First-principles data

Crystal  Symmetry  Case  Functional  Remark  net magnetization [Bohr magnetons per atom]  experiment
rhombohedral LiVSe2  R-3m, #166  -  PBEsol  -  0.50  -
rhombohedral KTiS2  R-3m, #166  -  PBE  -  0.24  -
orthorhombic Ca2CoNi2Ge2  Pmma, #51  -  PBE  -  0.00  -
trigonal H2NiO2  P-3m1, #164  biaxially strained by +1.5% in the (0001) plane, cell otherwise fixed  vdW-DF-C09  -  0.40  -
B2 FeCo  -  -  LAK  -  2.44  net moment = 2.42 μB/atom (at room temperature, by vibrating sample magnetometry, on an annealed powder)
Ti5Cr2N7  C2/m  C2/m order with 38% unlike pairs  revPBE  -  0.20  -
rhombohedral Fe2CoNi2  R-3m, #166  biaxially strained by +1.5% in the (0001) plane, cell otherwise fixed  PBEsol  -  1.60  -
rhombohedral PtMnSTe  R3m, #160  -  vdW-DF-cx  -  0.80  -
CrOBr  -  isolated sheet, with the lattice vectors of CrOCl  PBEsol  -  1.00  -
Ti2MnOs  Fm-3m  at 6 GPa  SCAN  -  0.12  -
cubic PbCrO3  Pm-3m, #221  -  PBEsol+U  not the ground state  0.40  -
tetragonal SmOCl  P4/nmm, #129  -0.8% isotropic strain within the (110) plane  HSE06  -  1.67  -
monoclinic EuZnAlP2  Cm, #8  -  PBE  -  1.39  -
monoclinic CoAu2Cu  C2/m, #12  -  revPBE  -  0.43  -
TaWCrN3  P3m1  -  WC  doubtful: the result may owe much to the strain of another method's geometry  0.30  -
cubic KAgVF6  F-43m, #216  with the lattice vectors of KNaVF6  PBEsol  -  0.11  -
rhombohedral Ce2SbBi  R-3m, #166  -  PBEsol  -  0.40  -
Hf3VS8  P2/m  +2% uniaxial strain along [010], other dimensions held  PBE+D3(BJ)  -  0.08  -
LiNbO3-type TiFeO3  -  +0.75% isotropic strain within the (0001) plane  PBEsol  -  0.80  -
trigonal Mo2ReS5Se  P3m1, #156  -  PBE+D3(BJ)  -  0.06  -
monoclinic MnFeCo2  P2/m, #10  -  LDA  -  2.15  -
orthorhombic CaFeCO4  Cccm, #66  -  r2SCAN  -  0.00  -
tetragonal FeNi2Ge  P4/mmm, #123  biaxially strained by +2% in the (001) plane, cell otherwise fixed  LDA  not the ground state  0.59  -
orthorhombic FeCoPtNi  Pmmm, #47  1.5 GPa  PBE  -  1.38  Fe0.25Co0.25Ni0.25Pt0.25 (alloy, Fm-3m) at ambient pressure: saturation moment per atom = 1.456 μB (50 K, isothermal magnetization curve)
trigonal FeMoPBi  P3m1, #156  +3.38% [0001]/[1-100] shear strain  PBE  -  0.31  -
K3CoNiO4  Cmcm  -  r2SCAN  -  0.22  -
CaNiV3O8  R-3m  -  r2SCAN  -  0.38  -
hexagonal VHI  P63/mmc, #194  2 GPa  PBEsol  -  1.00  -
L10 FeNi  P4/mmm, #123  +1% isotropic strain within the (001) plane  LDA  -  1.55  unstrained Fe0.5Ni0.5 (alloy, Fm-3m): saturation moment per atom = 1.69 μB (experimental value quoted from Swartzendruber et al.)
LTO La2NiO4  -  -  PBE  not the ground state  0.18  -
MnPS3  -  isolated sheet  r2SCAN  not the ground state  1.00  -
TaCo  Pm-3m  -  LDA  -  0.00  -